Formula, Symmetry, System, Functional, Remark, Result, experiment
Zn-Cu compound Zn2Cu, "P4/nmm, no. 129", -2.4% (001) biaxial strain, GGA-PBEsol, -, volume 12.9 Å³ per atom, -
In2GaB6, R-3m, -, RPA@PBEsol, doubtful: it includes the strain energy of another functional's geometry, energy of formation 0.46 eV per atom, -
zirconium sulfide Zr2S, "P6_3/mmc, no. 194", "ε_[0001] = +1.5%, uniaxial", GGA-PBEsol, -, volume 19.8 Å³ per atom, -
Cu-Ni-Zn compound CuNi4Zn5, "P4/mmm, no. 123", -, MACE-MPA-0 (machine-learned potential), -, volume 12.3 Å³ per atom, -
Ca-Al-In compound CaAlIn5, "P4/mmm, no. 123", -, GGA-PBEsol, -, bulk modulus 45 GPa, -
Zr3PdPt2Zn3In3, "Imm2, no. 44", at 5 gigapascals, vdW-DF2, -, volume 19.0 Å³ per atom, -
RuSn2, I4/mcm, +1.6% biaxial strain in the (100) plane, optB88-vdW, -, density of states within about 0.2 eV of the Fermi level 0.638 states/eV per atom, -
Pt2ZrS4Te2, "P3m1, no. 156", -, vdW-DF3-opt2, -, volume 21.5 Å³ per atom, -
CsNaCdS2, P3m1, -, r2SCAN meta-GGA, -, calculated smallest direct gap 1.599 eV, -
wurtzite GaN, P63mc, "+3% biaxial strain in the (10-10) plane, other dimensions held", WC, without LO-TO splitting, top optical phonon 617 cm⁻¹, "unstrained GaN (P63mc): highest zone-centre phonon 692 cm⁻¹ (300 K, inelastic x-ray scattering)"
MgZr3Pt2AuAl2, "Amm2, no. 38", -, TM, -, density of states within about 0.2 eV of the Fermi level 0.399 states/eV per atom, -
AgGaS2, P3m1, -, GGA-PBEsol, -, volume 18.3 Å³ per atom, AgGaS2 (I-42d): volume 21.15 Å³/atom (diffraction)